First-principles data

Within PBEsol, fluorine-site bromine (2-fold site) in orthorhombic YbF$_3$ (Pnma) (1 out of 24) (remark: doubtful) is found to have a theoretical largest energy gap near the Fermi level of 6.174 eV and a theoretical HOMO-LUMO energy gap ΔE$_{HL}$ of 0.000 eV.
Within PBEsol, a neutral antimony-on-arsenic antisite defect (site 2 of 3) in triclinic AlGaAsSb (P1) (36-atom simulation cell) is found to have a theoretical largest energy gap near the Fermi level of 0.383 eV and a theoretical HOMO-LUMO energy gap ΔE$_{HL}$ of 0.383 eV.
Iodine-site bromine in rhombohedral CaSrPI (R3m) (dopant: Br, 14.3%) was studied in DD-RSH-CAM, where its theoretical largest energy gap near the Fermi level equals 2.756 eV and its theoretical HOMO-LUMO energy gap ΔE$_{HL}$ equals 2.756 eV.
KLaTi2O6 (Amm2) was studied in evGW@r2SCAN, where its theoretical largest energy gap near the Fermi level equals 3.904 eV and its theoretical HOMO-LUMO energy gap ΔE$_{HL}$ equals 3.904 eV.
Sc2GaAl5N8 (Cm) was studied in HSE06, where its theoretical largest energy gap near the Fermi level equals 4.763 eV and its theoretical HOMO-LUMO energy gap ΔE$_{HL}$ equals 4.763 eV.
Within AM05, a two-dimensional crystal of Y$_2$OBr$_2$ is found to have a theoretical largest energy gap near the Fermi level of 1.805 eV and a theoretical HOMO-LUMO energy gap ΔE$_{HL}$ of 0.073 eV.
Selenium-site phosphorus (site 3 of 4) in trigonal SnTiS$_2$Se$_2$ (P3m1) (1 out of 16) was studied in HSE12, where its theoretical largest energy gap near the Fermi level equals 0.452 eV and its theoretical HOMO-LUMO energy gap ΔE$_{HL}$ equals 0.000 eV.
Cadmium-site ruthenium in zinc-blende CdTe (F$\bar{4}$3m) (1 out of 16) was studied in HSE06 (remark: doubtful), where its theoretical largest energy gap near the Fermi level equals 0.501 eV and its theoretical HOMO-LUMO energy gap ΔE$_{HL}$ equals 0.501 eV. Measurements on undoped CdTe (F-43m) find a band gap of 1.5 eV (bulk).
Aluminum-site sodium in rhombohedral AlLaO$_3$ (1 out of 8) was studied in PBEsol (remark: doubtful: the moment doesn't fit the electron count, so bands are partly filled on this k-mesh), where its theoretical largest energy gap near the Fermi level equals 4.160 eV and its theoretical HOMO-LUMO energy gap ΔE$_{HL}$ equals 0.000 eV. As measured, undoped AlLaO3 (R-3c) has a band gap of 5.6 eV (single crystal, optical measurement).
Within r²SCAN, indium-site silver in hexagonal InGdO$_3$ (P6$_3$cm) (1 out of 6) is found to have a theoretical largest energy gap near the Fermi level of 1.370 eV and a theoretical HOMO-LUMO energy gap ΔE$_{HL}$ of 0.935 eV.
A neutral oxygen monovacancy (next to 1 Sn and 3 Zn) in rhombohedral Sn$_2$Zn$_3$CdO$_8$ (R$\bar{3}$m) (28-atom simulation cell) was studied in r2SCAN+D3(BJ), where its theoretical largest energy gap near the Fermi level equals 0.715 eV and its theoretical HOMO-LUMO energy gap ΔE$_{HL}$ equals 0.715 eV.
SnS2 (I-42d) was studied in DD-r2SCANH, where its theoretical largest energy gap near the Fermi level equals 3.549 eV and its theoretical HOMO-LUMO energy gap ΔE$_{HL}$ equals 3.549 eV. Experiment gives SnS2 (hexagonal, P-3m1) a band gap of 2.3 eV.
Mg2GeO4 (Imma) was studied in r2SCAN+D3(BJ)-ATM, where its theoretical largest energy gap near the Fermi level equals 3.854 eV and its theoretical HOMO-LUMO energy gap ΔE$_{HL}$ equals 3.854 eV. In the lab, Mg2GeO4 (spinel, Fd-3m) shows an optical gap of 5.1 eV (film, spectroscopic ellipsometry).
Within HSE06, triclinic Ag$_2$BaGeSSe$_3$ (P1) is found to have a theoretical largest energy gap near the Fermi level of 1.216 eV and a theoretical HOMO-LUMO energy gap ΔE$_{HL}$ of 1.216 eV.
Within HSE06, aluminum-site arsenic in rhombohedral perovskite AlBiO$_3$ (1 out of 8) is found to have a theoretical largest energy gap near the Fermi level of 2.790 eV and a theoretical HOMO-LUMO energy gap ΔE$_{HL}$ of 2.790 eV.
trigonal BiB$_2$O$_4$F (P3$_2$) was studied in r²SCAN, where its theoretical largest energy gap near the Fermi level equals 4.971 eV and its theoretical HOMO-LUMO energy gap ΔE$_{HL}$ equals 4.971 eV. Measurements on it find a band gap of 4.43 eV (powder, 295 K, UV-Vis diffuse reflectance).
Cl substituting for O in AgNCO (Cmcm) (25% Cl) was studied in HSE06+D3(BJ), where its theoretical largest energy gap near the Fermi level equals 3.669 eV and its theoretical HOMO-LUMO energy gap ΔE$_{HL}$ equals 0.000 eV. When undoped AgNCO (Cmcm) is measured, the optical gap is 4.0 eV (optical).
A neutral germanium-on-tin antisite defect (next to 2 Ge and 2 Si) in orthorhombic SnGe$_2$Si$_4$ (Imm2) (28-atom simulation cell) was studied in HISS, where its theoretical largest energy gap near the Fermi level equals 1.003 eV and its theoretical HOMO-LUMO energy gap ΔE$_{HL}$ equals 1.003 eV.
Nitrogen-site arsenic (3-fold site) in monoclinic HgCN$_2$ (P2$_1$/c) (1 out of 16) was studied in r2SCANh, where its theoretical largest energy gap near the Fermi level equals 2.619 eV and its theoretical HOMO-LUMO energy gap ΔE$_{HL}$ equals 2.619 eV.
A neutral iodine-on-sodium antisite defect in rhombohedral NaICl$_2$ (R$\bar{3}$m) (28-atom simulation cell) was studied in HSE06, where its theoretical largest energy gap near the Fermi level equals 1.572 eV, its theoretical HOMO-LUMO energy gap ΔE$_{HL}$ equals 0.749 eV, its net μ$_{spin}$ per cell equals 2 Bohr magnetons and its largest local spin magnetic moment μ$_{spin}$ equals 1.021 Bohr magnetons.
Within DD-PBE0, a neutral tellurium monovacancy (next to 2 Cd and 2 Hg) in orthorhombic HgCd$_2$MgTe$_4$ (Amm2) (32-atom simulation cell) is found to have a theoretical largest energy gap near the Fermi level of 1.737 eV and a theoretical HOMO-LUMO energy gap ΔE$_{HL}$ of 1.737 eV.
Within HSE06, lead-site bismuth (site 1 of 4) in monoclinic Pb$_4$S$_3$Te (Pm) (1 out of 16) is found to have a theoretical largest energy gap near the Fermi level of 0.540 eV and a theoretical HOMO-LUMO energy gap ΔE$_{HL}$ of 0.000 eV.
Within r2SCANh, magnesium-site iridium in chalcopyrite MgSiP$_2$ (1 out of 10) (remark: doubtful: the run may have ended in a false, metastable or unconverged electronic or spin state) is found to have a theoretical largest energy gap near the Fermi level of 0.642 eV, a theoretical HOMO-LUMO energy gap ΔE$_{HL}$ of 0.000 eV, a net μ$_{spin}$ per cell of 1 Bohr magnetons and a largest local spin magnetic moment μ$_{spin}$ of 0.407 Bohr magnetons. In experiments on undoped MgSiP2 (chalcopyrite, I-42d), the band gap is 2.03 eV.
Within PBEsol, a neutral Te vacancy (site 3 of 5) in Pb4Sn3Se2Te5 (Cm) (42-atom cell) is found to have a theoretical largest energy gap near the Fermi level of 0.207 eV and a theoretical HOMO-LUMO energy gap ΔE$_{HL}$ of 0.030 eV.
trigonal FeRaTeO$_6$ (P312) was studied in HSE06, where its theoretical largest energy gap near the Fermi level equals 2.967 eV, its theoretical HOMO-LUMO energy gap ΔE$_{HL}$ equals 2.967 eV and its largest local spin magnetic moment μ$_{spin}$ equals 1.972 Bohr magnetons.
Within HSE06, phosphorus-site arsenic in orthorhombic CoPO$_4$ (Pnma) (dopant: As, 12.5%) (remark: not the ground state) is found to have a theoretical largest energy gap near the Fermi level of 2.788 eV, a theoretical HOMO-LUMO energy gap ΔE$_{HL}$ of 2.788 eV, a net μ$_{spin}$ per cell of 32 Bohr magnetons and a largest local spin magnetic moment μ$_{spin}$ of 3.173 Bohr magnetons.
Within HSE06, oxygen-site sulfur (5-fold site) in cubic ZrMg$_6$O$_8$ (Fm$\bar{3}$m) (1 out of 32) is found to have a theoretical largest energy gap near the Fermi level of 5.013 eV and a theoretical HOMO-LUMO energy gap ΔE$_{HL}$ of 5.013 eV.
Mn substituting for Cu (site 1 of 2) in Cu3V2O8 (P21/c) (1 in 6) was studied in HSE06 (remark: not the ground state; doubtful), where its theoretical largest energy gap near the Fermi level equals 2.198 eV. When undoped Cu3V2O8 (phase not stated) is measured, the band gap is 2.28 eV (hydrothermal sample, PVP-assisted).
A neutral Ag vacancy (2-fold site) in Ag3SbF12 (P-1) (32-atom cell) was studied in r²SCAN, where its theoretical largest energy gap near the Fermi level equals 0.261 eV and its theoretical HOMO-LUMO energy gap ΔE$_{HL}$ equals 0.261 eV.
KAs (P212121) was studied in r²SCAN, where its theoretical largest energy gap near the Fermi level equals 0.998 eV and its theoretical HOMO-LUMO energy gap ΔE$_{HL}$ equals 0.998 eV.
chalcopyrite CdSiAs$_2$ was studied in HSE06, where its theoretical largest energy gap near the Fermi level equals 1.456 eV and its theoretical HOMO-LUMO energy gap ΔE$_{HL}$ equals 1.456 eV. When it is measured, the band gap is 1.52 eV.
Rubidium-site cesium in cubic PtRb$_2$H$_6$ (Fm$\bar{3}$m) (1 out of 16) was studied in DSH, where its theoretical largest energy gap near the Fermi level equals 6.679 eV and its theoretical HOMO-LUMO energy gap ΔE$_{HL}$ equals 6.679 eV.